Simulation summary

According to r2SCAN meta-GGA, a two-dimensional (2D) nanosheet of CaH<sub>2</sub>O<sub>2</sub> (+3% equibiaxial in-plane strain) (remark: without LO-TO splitting) has a highest zone-center phonon frequency of 3860 cm-1. At the RPBE level, ordered Cs<sub>0.5</sub>Na<sub>0.5</sub>Cl (R-3m) (remark: without LO-TO splitting) shows a highest zone-center phonon frequency of 144 cm-1. At the PET-OMat-S (machine-learned potential) level, Ga<sub>2</sub>AlP<sub>2</sub>Sb (P3m1) (remark: without LO-TO splitting) shows a highest zone-center phonon frequency of 387 cm-1. When unstrained ZnTe (zinc blende, F-43m) is measured, the highest zone-centre phonon is 177 cm⁻¹ (single crystal, 300 K, off-resonance Raman). At the DFT (PBE) level, ZnTe (zinc telluride) (uniaxial strain ∥ [110]: -4.5%, transverse dimensions constant) (remark: without LO-TO splitting) shows a highest zone-center phonon frequency of 183 cm-1. According to PBE+SOC, NaAuTe (P4/nmm) (remark: without LO-TO splitting) has a highest zone-center phonon frequency of 144 cm-1. At the DFT (PBEsol) level, Pb<sub>3</sub>SnSTe<sub>3</sub> (P4/mmm) (remark: without LO-TO splitting) shows a highest zone-center phonon frequency of 170 cm-1. At the MACE-MPA-0 (machine-learned potential) level, MnZrO3 (R3c) (remark: without LO-TO splitting) shows a highest zone-center phonon frequency of 691 cm-1. At the SevenNet-0 (machine-learned potential) level, AgScF<sub>4</sub> (R-3m) (remark: without LO-TO splitting) shows a highest zone-center phonon frequency of 447 cm-1.